DFT (r2SCAN) run on Hf2Ti2C3 (C2/m) finished: bulk modulus K = 195 GPa
DFT (r2SCAN) run on Mg8Fe2O11 (C222) finished: bulk modulus K = 164 GPa
r2SCAN+rVV10 run on Cd5Te4Se (P3m1) finished: bulk modulus K = 44 GPa
DFT (r2SCAN) run on GaO (Pnnm) finished: bulk modulus K = 26 GPa
DFT (r2SCAN) run on Ca2La4Ni3N6 (Immm) finished: bulk modulus K = 102 GPa
DFT (r2SCAN) run on Rh4SbTe3 (P1) finished: bulk modulus K = 112 GPa
DFT (PBEsol) run on zinc-blende MnN (F-43m) finished: bulk modulus K = 296 GPa [measured: MnN (I4/mmm): bulk modulus = 173 GPa (powder, X-ray diffraction in a diamond anvil cell)]
DFT (PBEsol) run on NiPd2Cd (P4/mmm) finished: bulk modulus K = 167 GPa